trigonal MgCdZn2O4 in P3m1, ordered, space group P3m1, 20% unlike pairs by MACE-MPA-0 (machine-learned potential) => mean atomic volume 13.4 Å³ per atom
monoclinic Se in C2/m by PBE+D3(BJ) => mean atomic volume 22.1 Å³ per atom; vs measured: Se (P21/c): volume 30.13 Å³/atom (diffraction)
orthorhombic GeSi2N4 in Imma, +1.6% equibiaxial strain in (001) by r²SCAN => mean atomic volume 9.0 Å³ per atom
PbAl2SnO6 in R32 by GGA-PBEsol => mean atomic volume 10.7 Å³ per atom
trigonal LaAgOS in P3m1, +1.2% uniaxial deformation along [1-100] by GGA-PBE => mean atomic volume 22.7 Å³ per atom; vs measured: unstrained LaAgOS (P4/nmm): volume 18.53 Å³/atom (diffraction)
cubic Cd4S3Se in P-43m, +2% uniaxial deformation along [110] by PET-OMAD-S (machine-learned potential) => mean atomic volume 25.7 Å³ per atom
trigonal Au4CuAgSn6 in P3m1 by GGA-PBEsol => mean atomic volume 21.8 Å³ per atom
tetragonal perovskite SrHfO3, external pressure of 2.5 GPa by GGA-PBEsol => mean atomic volume 13.2 Å³ per atom
trigonal PtP2 in P-3m1 by r2SCAN+D3(BJ) => mean atomic volume 14.5 Å³ per atom; vs measured: PtP2 (Pa-3): volume 15.40 Å³/atom (diffraction)
HfTa2Ge6 in C222, -3% biaxial strain in the (100) plane by GGA-PBEsol => mean atomic volume 15.5 Å³ per atom
tetragonal LaSH in P4/nmm by GGA-PBE => mean atomic volume 18.2 Å³ per atom
LaRh2B2C in I4/mmm by SevenNet-l3i5 (machine-learned potential) => mean atomic volume 13.2 Å³ per atom
tetragonal Sr2HfZrO6 in I4/m by GGA-PBE => mean atomic volume 14.1 Å³ per atom
cubic MgTe in Fm-3m, +1% uniaxial deformation along [111] by r2SCAN+D3(BJ)+SOC => mean atomic volume 25.9 Å³ per atom; vs measured: unstrained MgTe (P63mc): volume 33.00 Å³/atom (diffraction)
B20 CoGe in P213 by GGA-PBE => mean atomic volume 12.6 Å³ per atom
cubic Na6Te2O8FCl in Fm-3m by SevenNet-l3i5 (machine-learned potential) => mean atomic volume 17.8 Å³ per atom
graphite (C) in P63/mmc, +1% equibiaxial strain in (0001) by r2SCAN+rVV10 => mean atomic volume 8.9 Å³ per atom; vs measured: unstrained C (P63/mmc): volume 8.82 Å³/atom (diffraction)
h-WO3 in P6/mmm, +1% uniaxial deformation along [11-20] by GGA-PBE => mean atomic volume 15.5 Å³ per atom; vs measured: unstrained WO3 (P6/mmm): volume 14.99 Å³/atom (diffraction)
ZB InP by GFN1-xTB (tight binding) => mean atomic volume 26.7 Å³ per atom; vs measured: volume 25.27 Å³/atom (diffraction)
orthorhombic B4N3P in Imm2 by PBE+D3(BJ) => mean atomic volume 10.5 Å³ per atom
zinc-blende BP in F-43m by DFT-LDA => mean atomic volume 11.3 Å³ per atom; vs measured: volume 11.77 Å³/atom (diffraction)
orthorhombic SiO2 in Pna21 by optB88-vdW => mean atomic volume 13.1 Å³ per atom; vs measured: SiO2 (P3221): volume 12.54 Å³/atom (diffraction)
SrTiO3 in Amm2, at 3 GPa by PET-MAD-S 1.6+D3(BJ) (machine-learned potential) => mean atomic volume 11.6 Å³ per atom; vs measured: SrTiO3 (Pm-3m) at ambient pressure: volume 11.85 Å³/atom (diffraction)
orthorhombic PrLaAl2Si2 in Imm2 by GGA-PBE => mean atomic volume 22.4 Å³ per atom
trirutile MgTa2O6 by PET-OMat-S (machine-learned potential) => mean atomic volume 11.7 Å³ per atom; vs measured: volume 11.38 Å³/atom (diffraction)
tetragonal Pd5B in I4/mmm, +2.4% uniaxial deformation along [110] by GGA-PBE => mean atomic volume 14.4 Å³ per atom
trigonal Ge5C7 in P3m1 by rVV10 => mean atomic volume 11.9 Å³ per atom
tetragonal Ba4ZrTiSn2O12 in I4/mmm by rigid-ion Morse (force field) => mean atomic volume 13.9 Å³ per atom
ZnTe in P6422 by GGA-PBE => mean atomic volume 26.6 Å³ per atom; vs measured: ZnTe (F-43m): volume 28.08 Å³/atom (diffraction)
La2CH2 in I-4m2, at 2 GPa by SevenNet-l3i5+D3(BJ) (machine-learned potential) => mean atomic volume 23.9 Å³ per atom
monoclinic CoFe in P2/c by PET-OMat-S (machine-learned potential) => mean atomic volume 11.4 Å³ per atom; vs measured: CoFe (Pm-3m): volume 11.66 Å³/atom (diffraction)
InAlS3 in R-3c by MACE-MPA-0 (machine-learned potential) => mean atomic volume 19.7 Å³ per atom